DFT results

Calculations on orthorhombic AgMg<sub>2</sub>ScSe<sub>4</sub> (Cmmm, #65) with r2SCAN+rVV10 yield a volume of 21.1 Å^3/atom. With r²SCAN, we obtain for Au2In3Ga (P-4m2) a volume of 22.6 Å^3/atom. Calculations on tetragonal KOsAs (P4/nmm, #129) with r²SCAN yield a volume of 29.9 Å^3/atom. Calculations on Cu3Au3Ta2Te8 (R3m) with r²SCAN yield a volume of 28.7 Å^3/atom. Calculations on tetragonal YThN<sub>2</sub> (I4<sub>1</sub>/amd, #141) with r2SCAN+rVV10 yield a volume of 16.0 Å^3/atom. Measurements on TaON (P21/c) find a volume of 10.66 Å³/atom (diffraction). With r²SCAN, we obtain for orthorhombic TaON (Pbca, #61) a volume of 12.1 Å^3/atom. In experiments on TbB3O6 (C2/c), the volume is 9.72 Å³/atom (293 K, diffraction). Calculations on triclinic TbB<sub>3</sub>O<sub>6</sub> (P1, #1) with r²SCAN yield a volume of 11.4 Å^3/atom. Calculations on Ag3Ir7S12 (C2/m) with HSE yield a volume of 18.6 Å^3/atom.